According to r2SCAN+rVV10+SOC, ScGa4AlN6 [P3m1] has an energy of formation of -1.02 eV per atom. According to MACE-MPA-0 (machine-learned potential), trigonal Ga2AlSb3 [P3m1, #156] has a volume of 29.8 Å³ per atom. At the HSE06 level, Sn2Si2CGe3 [Amm2] shows an energy of formation of 0.42 eV per atom. At the HSE06 level, orthorhombic ordered Si0.5Ge0.5 [Amm2, #38] shows a calculated smallest direct gap of 1.138 eV. Measurements on unstrained SiS2 (I-42d) find a volume of 21.34 Å³/atom (diffraction). At the r²SCAN level, tetragonal SiS2 [I-42d] (-1.6% biaxial strain in the (100) plane) shows a volume of 21.7 Å³ per atom. According to LDA (VWN), CaMgAsCl [R-3m] has a calculated smallest direct gap of 2.278 eV. At the HISS level, cubic ScNiCuZn [F-43m, #216] shows a density of states within about 0.2 eV of the Fermi level of 0.416 states/eV per atom and a mean Fermi velocity of 7.486 10⁵ m/s. At the PET-OMat-S+D3(BJ) (machine-learned potential) level, rhombohedral NaSnSb [R3m, #160] shows an energy of formation of -0.25 eV per atom. According to HISS+SOC, L12 TaAl3 (remark: doubtful: the k-mesh, or the interpolation on it, may be too coarse) has a density of states within about 0.2 eV of the Fermi level of 0.476 states/eV per atom and a mean Fermi velocity of 5.960 10⁵ m/s. Experimentally, HfSiO4 (I41/amd) has a volume of 10.73 Å³/atom (diffraction). At the GGA-PBEsol level, hafnon (HfSiO4) shows a volume of 10.8 Å³ per atom. At the r²SCAN level, AlBNP [Pmm2] shows a volume of 11.2 Å³ per atom. In the lab, unstrained BeS (F-43m) shows a band gap of 5.5 eV. According to M06-SX, zinc-blende BeS [F-43m, #216] (+1% [001] uniaxial strain) has a calculated band gap of 4.19 eV. At the PET-OMat-S (machine-learned potential) level, wurtzite ZnSe [P63mc, #186] ((11-20) plane strained biaxially by -1%) shows an energy relative to the unstrained cell of 1.570 meV/atom and a mean in-plane stress, positive in tension of -1.048 GPa. According to HSE06, hexagonal HfC2 [P6/mmm, #191] (lattice parameters set to HfB2 values) has a density of states within about 0.2 eV of the Fermi level of 0.268 states/eV per atom and a mean Fermi velocity of 9.658 10⁵ m/s. At the r2SCAN+D3(BJ) level, rhombohedral CaZn2SeO6 [R3, #146] shows a mean electron mass of 0.37 electron masses. According to HSE06, trigonal PbH2CdO2Cl2 [P3m1, #156] has a density of 5.173 g/cm³, a mean distance to the nearest neighbour of 1.769 Å, a lattice constant a of 3.901 Å, a lattice constant c of 10.34 Å and a mean distance from the Pb site to its 3 nearest neighbours of 2.440 Å.